How well do first-principles methods describe C7H14BrNO (P-1)?

### Volume
| source | value | notes |
|---|---|---|
| r2SCAN+rVV10 | 9.02 Å³/atom | calculated |
| lab | 9.83 Å³/atom | 293 K, diffraction |